Computed values

DFT (r2SCAN) predicts that a (100)-oriented tetragonal Fe$_{2}$NiPd surface (I4/mmm) (slab thickness = 7.2 Å) has a work function Φ of 4.43 eV. DFT (PBEsol) predicts that the (010) surface of YScFe2CGe2 (Cm) (5.8 Å film) has a work function Φ of 4.20 eV. DFT (PBEsol) gives a (100)-oriented tetragonal MoRuV surface (P4/nmm) (slab thickness = 6.0 Å) a work function Φ of 4.01 eV. DFT (r2SCAN) gives a (0001) film of Al$_{4}$Ir$_{2}$Mn (thickness ≈ 13 Å, indices referred to the ordered cell) a work function Φ of 4.17 eV. DFT (PBEsol) gives a (110)-oriented orthorhombic Rh$_{3}$Sb$_{4}$Sr$_{2}$ surface (Fmmm) (slab thickness = 10.3 Å) a work function Φ of 3.79 eV. hybrid DFT (HSE06) gives a (100)-oriented orthorhombic CaCuMg surface (Pbcm) (slab thickness = 17.1 Å) a work function Φ of 2.87 eV. WC gives a (001)-oriented cubic indium surface (P4$_{1}$32) (slab thickness = 8.1 Å) a work function Φ of 3.81 eV. In the lab, In (I4/mmm) shows a work function of 4.12 eV. DFT (PBEsol) predicts that a (110) film of VFe2Pt3 (about 8 Å thick ({110} on the underlying tetragonal axes), with Mn for the outermost Fe) (remark: doubtful) has a work function Φ of 4.78 eV. DFT (r2SCAN) predicts that a (111)-oriented L12 MgPt$_{3}$ surface (slab thickness = 4.5 Å) has a work function Φ of 4.81 eV. DFT (r2SCAN) gives a (100)-oriented monoclinic FeSc$_{5}$ surface (C2/m) (slab thickness = 10.2 Å) a work function Φ of 3.11 eV. HISS gives a (100)-oriented tetragonal CuNiZr$_{4}$ surface (I422) (slab thickness = 6.5 Å) a work function Φ of 3.14 eV. DFT (PBEsol) predicts that the (001) surface of Ba2Rh (P42/mnm) (11.4 Å film) has a work function Φ of 2.39 eV. BEEF-vdW predicts that a (110)-oriented cubic CoRuScZr surface (F$\bar{4}$3m) (slab thickness = 11.2 Å) has a work function Φ of 4.16 eV. DFT (PBEsol) gives a (110)-oriented tetragonal HfZn$_{8}$ surface (I4/mmm) (slab thickness = 11.7 Å) a work function Φ of 4.36 eV. DFT (PBEsol) gives a (11-20) film of F$_{2}$TlV (approximately 10 Å thick, indexed in the ordered unit cell, with In on the outermost Tl sites) a work function Φ of 3.39 eV. HSE12s gives a (010)-oriented orthorhombic FeGeNb surface (Pnma) (slab thickness = 5.7 Å) (remark: doubtful: the cells may be in different spin or electronic states, so their differences needn't come from the stated change) a work function Φ of 4.45 eV.